At the RPA@PBEsol level, L21 FeCo2Ga (remark: doubtful: it includes the strain energy of another functional's geometry) shows a heat of formation of -0.25 eV per atom. In experiments on FeCo2Ga (Fm-3m), the formation enthalpy is -103 kJ/mol, or -0.267 eV per atom (give or take 0.027, at 298 K, by direct synthesis calorimetry).

At the HSE06 level, Ba2YO3F in P4/nmm shows a heat of formation of -3.30 eV per atom.